Simulation summary

According to DFT-r2SCAN, β-MoB2 in R-3m has an α$_V$/3 at room temperature of 4.8 ppm/°C, an average linear CTE (300–1000 K) of 6.5 ppm/°C, a full-QHA average linear expansion coefficient α at room temperature of 4.9 ppm/°C, an average Gruneisen parameter at room temperature of 1.47, a thermal pressure coefficient γ$_V$ at room temperature of 4.3 MPa/K and a zero-point volume expansion of 0.77 % of volume. In experiments on it, the linear thermal expansion coefficient is 5.8 10⁻⁶/K (in the basal plane, 300 K, high-temperature X-ray powder diffraction).